First-principles data

We ran vdW-DF2 on chalcopyrite cadmium silicon phosphide and found that its computed minimum direct energy gap is 1.16 eV. When it is measured, the smallest direct gap is 2.65 eV (298 K).

When RbCu2VS4 (Ama2) is calculated with revTPSS, the lattice constant a is 7.393 Å, the unit-cell edge length b is 18.590 Å and the lattice constant c is 5.366 Å. In the lab, it shows a = 7.382, b = 18.187, c = 5.413 Å (293 K, diffraction, on the paper's own axes).

We ran PBEsol on barium zinc oxysulfide (Cmcm) and found that its V/N is 18.9 A^3/atom. As measured, BaZnOS (Cmcm) has a volume of 19.47 Å³/atom (240 K, diffraction).

We ran HSEsol on Tl2Te3 (Cc) and found that its heat of formation is -0.16 eV atom⁻¹. Experiment gives Tl2Te3 (C2/c) a formation enthalpy of -90.2 kJ/mol, or -0.187 eV per atom (at 298 K, by electromotive force measurements).

We ran r2SCAN0 on Rb3Sb2Br9 (P-3m1) (r2SCAN+rVV10 optimized structure) and found that its computed electronic band gap is 3.09 eV. Experimentally, Rb3Sb2Br9 (P-3m1) has an optical gap of 2.48 eV (at an unstated temperature).

We ran r2SCAN on cadmium tin phosphide chalcopyrite (r2SCAN+rVV10 optimized structure) (remark: of the electrons alone, at long wavelengths) and found that its refractive index is 3.26 and its birefringence magnitude is 0.0451. As measured, it has a refractive index of 3.1 (chalcopyrite, at 1600 nm).

When PbAlO(BO3) (Pnma) is calculated with r2SCAN0, the lattice constant a is 7.044 Å, the unit-cell edge length b is 5.706 Å and the lattice constant c is 7.953 Å. In the lab, PbAlO(BO3) (Pnma) shows a = 6.921, b = 5.713, c = 8.021 Å (diffraction, on the paper's own axes).

When cubic ZrO2 (Fm-3m) is calculated with r2SCAN+rVV10 (remark: without LO-TO splitting), the ω_max(Γ) is 579 cm^-1. When ZrO2 (monoclinic, P21/c) is measured, the highest zone-centre phonon is 753 cm⁻¹ (powder, Raman spectroscopy).